Simulation summary

We ran r²SCAN+D3(BJ) on oxygen (space group P42/mnm) (at 8 GPa) and found that its magnetic moment is 1.0 μB/atom. When CdMgSeTe (space group Pmn21) (on the lattice of HgMgSeTe) is calculated with hybrid DFT (HSE06), the computed minimum direct energy gap is 1.967 eV and the hole conductivity effective mass (directional harmonic mean) is 0.491 m_e. When VIr4Pd3 (space group I4/mmm) is calculated with DFT (PBEsol), the density of states within about 0.2 eV of the Fermi energy is 0.894 states/eV per atom, the modulus of rigidity (Hill average) is 147.2 GPa, the E_Hill is 378.3 GPa, the elastic modulus C11 is 453.6 GPa, the elastic modulus C12 is 226.3 GPa and the elastic modulus C13 is 216.0 GPa. When Zn3PdGa3Sn2 (space group P-62m) is calculated with AM05 (remark: doubtful: it includes the strain energy of another functional's geometry), the E_f is -0.1 eV per atom. When Fe4Pd4Co5 (space group I4/m) is calculated with DFT (r2SCAN), the density of states within about 0.4 eV of the Fermi energy is 0.643 states/eV per atom, the spin polarisation near the Fermi level is -61.66 % and the largest on-site spin moment is 3.087 μB. We ran DFT-LDA on Li2MoO4 (space group Fd-3m) (remark: doubtful) and found that its hole conductivity effective mass (directional harmonic mean) is 1.847 m_e. When WTe3Se8 (space group R-3m) is calculated with r²SCAN+rVV10, the lattice parameter a is 7.897 angstrom, the cell length c is 18.17 angstrom, the mass density is 6.085 g cm⁻³ and the avg. NN distance rNN is 2.647 angstrom. We ran SG4 on Mg4Ti4FeRu3Ni4 (space group P-43m) and found that its density of states within about 0.4 eV of the Fermi energy is 0.490 states/eV per atom. We ran hybrid DFT (HSE06) on K4Au2PBi (space group Amm2) (-2% uniaxial strain along [100]) and found that its average electron effective mass is 0.34 m_e. We ran DFT (r2SCAN) on Li4CdP2 (space group R-3m) and found that its volume is 19 Å³ per atom. We ran DFT (r2SCAN) on Rb2SBr4 (space group I4/mmm) and found that its average electron effective mass is 0.72 m_e. We ran PET-OMAD-S (machine-learned potential) on Zr10PdPt (space group C2/m) and found that its modulus of rigidity (Hill average) is 29.73 GPa, its E_Hill is 80.52 GPa, its Poisson's ratio (Voigt–Reuss–Hill average) is 0.354, its longitudinal sound speed in the polycrystalline material is 4.015 km/s, its shear sound speed (polycrystalline) is 1.908 km/s and its Debye temperature ΘD from the average sound velocity is 233.3 K. We ran hybrid DFT (HSE06) on BeHg3S2Se2 (space group R3m) (on the lattice of BeCd3S2Se2) and found that its computed band gap is 0.6 eV. We ran DFT (r2SCAN) on CsSnI2Br (space group Pmmm) (remark: doubtful) and found that its average electron effective mass is 0.23 m_e. We ran DFT (r2SCAN) on LuPdAl (space group Pnma) (+3% uniaxial strain along [001], other dimensions held) and found that its avg. NN distance rNN is 2.678 angstrom, its shortest Pd–neighbor distance in the first coordination shell is 2.588 angstrom and its longest center-to-vertex distance in the Pd coordination polyhedron is 3.007 angstrom. When xenon (space group Im-3m) is calculated with DFT-LDA, the 50th-percentile optical transition energy is 9.540 eV. When Nb5MoSn2 (space group P-4m2) (-3% biaxial strain in the (001) plane, other dimensions held) is calculated with DFT (PBEsol), the density of states within about 0.2 eV of the Fermi energy is 0.906 states/eV per atom, the energy difference ΔE with respect to the unstrained lattice is 49.66 meV atom⁻¹ and the average of the two in-plane principal stresses (tension taken as positive) is -15.62 GPa. We ran GFN1-xTB (tight binding) on Mo2HfPtSe8 (space group P2/m) (at 2 GPa) (remark: doubtful: it relaxed to a cell whose proportions differ from the given one's by over 8%) and found that its density of states within about 0.4 eV of the Fermi energy is 0.768 states/eV per atom. When CuAgAs2N4 (space group I-4) (on the lattice of CuAgP2N4) is calculated with hybrid DFT (HSE06), the computed band gap is 2.2 eV. We ran r²SCAN+rVV10 on Ba3FeTa2O9 (space group P-3m1) (+3% biaxial strain in the (0001) plane) and found that its volume is 14 Å³ per atom. We ran DFT (r2SCAN) on NaAuH2S2 (space group Pm) (on the lattice of NaAgH2S2) and found that its computed band gap is 1.3 eV. We ran DFT (r2SCAN) on NiWSb2 (space group P63/mmc) and found that its E_f is 0.2 eV per atom. When C6H12O6Re2S2 (space group P-1) is calculated with r²SCAN+rVV10, the volume is 11 Å³ per atom. In the lab, it shows a volume of 11.32 Å³/atom (173 K, diffraction). When Sn6GeSi5 (space group P3m1) (+0.75% biaxial strain in the (11-20) plane) is calculated with DFT (r2SCAN), the energy difference ΔE with respect to the unstrained lattice is 1.146 meV atom⁻¹ and the average of the two in-plane principal stresses (tension taken as positive) is 0.934 GPa. We ran HSE06+D3(BJ) on C16H8N2 (space group P-1) (remark: doubtful: the cell isn't fully relaxed) and found that its computed minimum direct energy gap is 2.228 eV and its hole conductivity effective mass (directional harmonic mean) is 3.091 m_e. We ran DFT (PBEsol) on LiRhSi2 (space group P21/m) and found that its E_f is -0.5 eV per atom. When UZn2Ge2 (space group I4/mmm) is calculated with r²SCAN-L, the density of states within about 0.2 eV of the Fermi energy is 0.493 states/eV per atom, the spin polarisation near the Fermi level is 33.26 % and the largest on-site spin moment is 2.348 μB. When trisodium phosphide (space group Pm-3m) is calculated with revTPSS, the computed minimum direct energy gap is 0.621 eV. We ran DFT (r2SCAN) on Si3As4 (space group P-43m) (-1.5% uniaxial strain along [111]) (remark: without LO-TO splitting) and found that its top zone-centre optical mode is 436 1/cm. We ran DFT (PBEsol) on Sn3As4 (space group P-43m) (at 2 GPa) and found that its volume is 26 Å³ per atom. We ran WC on GaAlPAs (space group P3m1) and found that its average electron effective mass is 0.10 m_e. We ran DFT-LDA on C50H56F4N4S2 (space group P-1) (remark: doubtful: it includes the strain energy of another functional's geometry) and found that its E_f is -0.1 eV per atom.